HSEsol predicts that NiSb$_{2}$ in Fm$\bar{3}$m has a density of states within about 0.2 eV of the Fermi level of 0.202 states/eV per atom and a mean Fermi velocity of 6.694 10⁵ m/s. MN15-L gives SnCaSe$_{3}$ in Pnma a calculated band gap of 0.80 eV. PET-OMat-S (machine-learned potential) predicts that Pt$_{2}$TaMg in P4/mmm has a shear modulus (Hill average) of 80.21 GPa, a Young's modulus (Hill average) of 204.9 GPa, an elastic constant C11 of 272.3 GPa, an elastic constant C12 of 80.91 GPa, an elastic constant C13 of 113.5 GPa and an elastic constant C33 of 220.7 GPa. DSH+SOC gives LaLuCu2O2Te2 in P4mm a calculated smallest direct gap of 2.246 eV. PBEsol+DMFT predicts that WIrTiAl in F-43m (on the lattice of NbIrTiAl) has a largest lasting moment of a d shell in the paramagnet of 0.550 μB, a largest instantaneous moment of a d shell of 1.710 μB and a mass enhancement of the quasiparticles of 1.294. DFT-PBEsol predicts that HfSc$_{2}$O$_{4}$ in Cmmm has a density of states within about 0.2 eV of the Fermi level of 0.325 states/eV per atom, a shear modulus (Hill average) of 86.97 GPa, a Young's modulus (Hill average) of 214.8 GPa, a Poisson's ratio (Hill average) of 0.235, a longitudinal speed of sound in a polycrystal of 6.219 km/s and a transverse speed of sound in a polycrystal of 3.660 km/s. PET-MAD-S 1.6 (machine-learned potential) predicts that HfSi$_{5}$C$_{4}$Ge$_{2}$ in P3m1 has an elastic constant C11 of 186.7 GPa, an elastic constant C12 of 86.07 GPa, an elastic constant C13 of 83.82 GPa, an elastic constant C33 of 317.6 GPa and an elastic constant C44 of -112.4 GPa. PET-OMAD-S (machine-learned potential) predicts that antifluorite Li$_{2}$S in Fm$\bar{3}$m (remark: without LO-TO splitting) has a highest zone-center phonon frequency of 379 cm⁻¹. In the lab, it shows a highest zone-centre phonon of 373 cm⁻¹ (powder, Raman spectroscopy). DFT-HSE06 predicts that ZnCaGe in F$\bar{4}$3m (remark: without LO-TO splitting) has a highest zone-center phonon frequency of 223 cm⁻¹. PET-OMat-S (machine-learned potential) gives Rh2CdHg3 in Cmmm (+3% uniaxial strain along [010]) (remark: without LO-TO splitting) a highest zone-center phonon frequency of 153 cm⁻¹. LAK predicts that CaSrAsI in R3m has a volume of 34.5 Å³ per atom. AM05 predicts that CdSr$_{2}$O$_{3}$ in Imm2 (+1.6% biaxial strain parallel to (001)) has an energy relative to the unstrained cell of 4.716 meV/atom and a mean in-plane stress, positive in tension of 2.925 GPa. r2SCAN+SOC gives Ti3Rh in Cmcm a volume of 15.6 Å³ per atom. PET-MAD-S 1.6+D3(BJ) (machine-learned potential) gives KRbMg3GeP4 in P2 (+1.2% uniaxial strain along [001]) (remark: without LO-TO splitting) a highest zone-center phonon frequency of 388 cm⁻¹. MS-PBEl predicts that Pd$_{3}$Hf in Pm$\bar{3}$m has a volume of 15.6 Å³ per atom. In experiments on Pd3Hf (P63/mmc), the volume is 15.57 Å³/atom (diffraction). DFT-PBEsol predicts that Li4OBrI in I4mm has an elastic constant C33 of 30.73 GPa, an elastic constant C44 of 16.53 GPa, a Poisson's ratio (Hill average) of 0.226, a longitudinal speed of sound in a polycrystal of 3.836 km/s, a transverse speed of sound in a polycrystal of 2.282 km/s and an elastic Debye temperature of 295.8 K. DFT-HSE06 gives CuRuNbHf in Pmmm a density of states within about 0.2 eV of the Fermi level of 0.366 states/eV per atom and a mean Fermi velocity of 5.293 10⁵ m/s. SG4 predicts that Ti$_{4}$CdZnO$_{10}$ in Amm2 has a calculated band gap of 2.84 eV. PET-OMat-S (machine-learned potential) predicts that MnSi2 in P6422 has an elastic constant C44 of 3.80 GPa, a Poisson's ratio (Hill average) of 0.417, a longitudinal speed of sound in a polycrystal of 6.694 km/s, a transverse speed of sound in a polycrystal of 2.526 km/s and an elastic Debye temperature of 376.0 K. optB88-vdW predicts that NaRb$_{5}$H$_{6}$ in P$\bar{6}$2m has a formation energy of -0.11 eV per atom. AM05 predicts that BaV2O6 in C2/m (remark: doubtful: it relaxed to a cell whose proportions differ from the given one's by over 8%) has a calculated band gap of 2.77 eV. DFT-r2SCAN gives InB4P3As2 in R3m (at 1.5 GPa) (remark: without LO-TO splitting) a highest zone-center phonon frequency of 779 cm⁻¹. SevenNet-0 (machine-learned potential) gives RhK$_{2}$O$_{2}$F in P$\bar{3}$m1 a lowest optical phonon at the zone centre (negative if imaginary) of 66.80 cm⁻¹. DFT-PBEsol predicts that Al$_{7}$Pt in P$\bar{1}$ has a lowest optical phonon at the zone centre (negative if imaginary) of 71.05 cm⁻¹, an electron-phonon coupling constant λ of 0.489 and an electrons' mean free path at 300 K of 9.060 nm. DFT-PBEsol gives ordered In₀.₅Al₀.₂₅Ga₀.₂₅Se in P1 a calculated band gap of 0.48 eV. HISS+SOC predicts that LuNi3Cu2 in P6/mmm has a density of states within about 0.4 eV of the Fermi level of 0.385 states/eV per atom. PET-OMAD-S (machine-learned potential) gives RhAsSe in P213 (-0.75% biaxial strain in the (111) plane) a volume of 17.2 Å³ per atom. revPBE0 gives RhZnTlI$_{6}$ in P312 (remark: without LO-TO splitting) a highest zone-center phonon frequency of 204 cm⁻¹. DFT (LDA) gives tetragonal MgLi₂SiTe₄ in I4̄2m (uniaxial strain ε = -2% along [100]) a volume of 28.6 Å³ per atom. DFT-HSE06 predicts that ZrLu$_{2}$Mg$_{2}$ in I4/mmm has a volume of 25.8 Å³ per atom. DFT-PBEsol gives TaHfScO$_{6}$ in P4$_{2}$nm an elastic constant C13 of 144.2 GPa, an elastic constant C33 of 455.4 GPa, an elastic constant C44 of 96.46 GPa, a Poisson's ratio (Hill average) of 0.298, a longitudinal speed of sound in a polycrystal of 6.708 km/s and a transverse speed of sound in a polycrystal of 3.600 km/s. MACE-MPA-0 (machine-learned potential) predicts that CsLa$_{2}$NaTe$_{4}$ in P2/m has a lowest optical phonon at the zone centre (negative if imaginary) of 27.67 cm⁻¹.